Computed values

compound	symmetry	method	bulk modulus [GPa]	measured
Ti3Al	P63/mmc	DFT-r2SCAN	121	bulk modulus 113 GPa